Crystal	Space group	System	lab value	Theory	Result
Sn3Ba2O8	C2/m	-	-	r2SCAN	a-axis lattice constant 12.63 Å; cell length b 6.500 Å; unit-cell edge length c 5.484 Å; ρ 5.960 g/cm3; average nearest-neighbor distance 2.147 Å; cell angle beta (conventional cell) 110.0 degrees
Pt10GeSi4	P-1	silicon-site gallium (site 2 of 2), 1-in-8 replacement	-	r2SCAN	a-axis lattice constant 4.114 Å; cell length b 5.596 Å; unit-cell edge length c 10.72 Å; mean distance between the dopant and its 8 nearest neighbours 2.576 Å; volumetric strain based on volume per atom 0.568 %
NbLaBa2O6	C2/m	niobium-site cadmium, 1-in-4 replacement	-	r2SCAN	a-axis lattice constant 10.55 Å; cell length b 6.106 Å; unit-cell edge length c 6.181 Å; volumetric strain based on volume per atom 0.394 %
half-Heusler PtTiGe	F-43m	-	a = 5.935 Å (powder, diffraction)	HSE06	a-axis lattice constant 5.930 Å; ρ 10.05 g/cm3; average nearest-neighbor distance 2.568 Å; mean Pt–neighbor distance (8 nearest neighbors) 2.568 Å
MgI2	P3m1	S substituting for I (site 3 of 6), 1 in 24	-	r²SCAN+D3(BJ)	a-axis lattice constant 4.145 Å; unit-cell edge length c 20.64 Å; mean distance between the dopant and its 3 nearest neighbours 2.542 Å; volumetric strain based on volume per atom -0.822 %
Ga5Ba5Si	P-6m2	silicon-site tin, 1-in-4 replacement	-	r2SCAN	a-axis lattice constant 5.938 Å; unit-cell edge length c 10.89 Å; mean distance between the dopant and its 5 nearest neighbours 3.575 Å; volumetric strain based on volume per atom 1.001 %
ZnIrYLa	F-43m	-	-	PBEsol	a-axis lattice constant 7.055 Å
Pt2TaSe6	P-3m1	tantalum-site bismuth, 1-in-4 replacement	-	r²SCAN+D3(BJ)	a-axis lattice constant 3.714 Å; unit-cell edge length c 16.84 Å; mean distance between the dopant and its 6 nearest neighbours 2.804 Å; volumetric strain based on volume per atom 1.346 %